Calculated properties

Crystal  Symmetry  measured  Theory  Remark  Result
Al$_{2}$LiOs  Fm$\bar{3}$m, No. 225  -  r2SCAN meta-GGA  -  volume 13.6 Å³ per atom
K2NbO3(OH)  Cm  -  r2SCAN meta-GGA  without LO-TO splitting  highest-frequency Γ mode without LO–TO splitting 3771 cm^-1
Nd2O3  P-3m1  band gap = 4.4 eV (optical measurement)  r2SCAN meta-GGA  4f levels left out  calculated bandgap 4.25 eV
cubic P$_{2}$Si  -  highest zone-centre phonon = 485 cm⁻¹ (Raman scattering)  r2SCAN meta-GGA  -  maximum zone-center phonon frequency without the nonanalytic correction 489 cm^-1; lowest optical phonon frequency 184 cm^-1; rms vibrational wavenumber 327 cm^-1
BaC$_{2}$  R$\bar{3}$m, No. 166  -  r2SCAN+rVV10  -  volume 23.5 Å³ per atom
K2CrAs  Cmcm  -  r2SCAN+rVV10  -  largest local moment 3.72 Bohr magnetons; saturation magnetization 0.00 T; energy gain of the FM state over the most stable alternative spin configuration -143 meV per magnetic atom
Bi$_{2}$In$_{2}$Se$_{3}$  R$\bar{3}$m, No. 166  -  r2SCAN+rVV10  -  net magnetic moment μ 0.00 Bohr magnetons per atom
RbOH·H$_{2}$O  Cmc2$_{1}$, No. 36  -  rev-vdW-DF2  -  net magnetic moment μ 0.00 Bohr magnetons per atom
CdK$_{4}$P$_{2}$  R$\bar{3}$m, No. 166  -  r2SCAN+rVV10  -  pressure derivative of the average refractive index (dn/dP) 1.26 10⁻³ per GPa; stress-optical constant C$_{max}$ 21.7 per TPa; maximum acousto-optical figure of merit n⁶p²/(ρv³) for longitudinal sound waves 1.92 10⁻¹⁵ s³/kg; largest Brillouin scattering figure of merit n⁷p²/ρv 42.7 10⁻⁹ m² s/kg
N$_{2}$PaU  P4/mmm, No. 123  -  r2SCAN meta-GGA  the magnetic order is undecided  net magnetic moment μ 0.41 Bohr magnetons per atom
LiCaAs  Pnma  -  r2SCAN meta-GGA  -  optical dielectric constant 7.88
GaLa$_{2}$Rh$_{3}$  R$\bar{3}$m, No. 166  -  r2SCAN meta-GGA  -  volume 19.1 Å³ per atom
AgBaCl$_{6}$La  P3, No. 143  -  r2SCAN+rVV10  -  density 4.38 g/cm³; decomposition energy (negative if stable) 10 meV per atom; cohesive energy 4.37 eV per atom
BiMgRh  F$\bar{4}$3m, No. 216  -  r2SCAN meta-GGA  -  density 8.70 g/cm³; decomposition energy (negative if stable) 34 meV per atom; cohesive energy 3.49 eV per atom; DOS(E$_{F}$) 0.59 per eV per atom
Ba$_{4}$Cl$_{3}$I$_{3}$O  P6$_{3}$mc, No. 186  -  r2SCAN+rVV10  -  maximum electromechanical coupling coefficient k_t² 10.3 %; piezoelectric charge coefficient d$_{33}$ along the direction of its maximum 33.3 pC/N; maximum longitudinal piezoelectric stress coefficient 0.46 C/m²; largest transverse piezoelectric stress coefficient e$_{31}$,f of a film clamped in plane 0.49 C/m²; piezoelectric voltage coefficient g$_{33}$ along the direction of its maximum 331.0 mV m/N; maximum energy harvesting figure of merit e$_{31}$,f²/ε 2.6 GPa
NaSn2As3  Cmc21  -  DFT (PBEsol)  -  net magnetic moment μ 0.00 Bohr magnetons per atom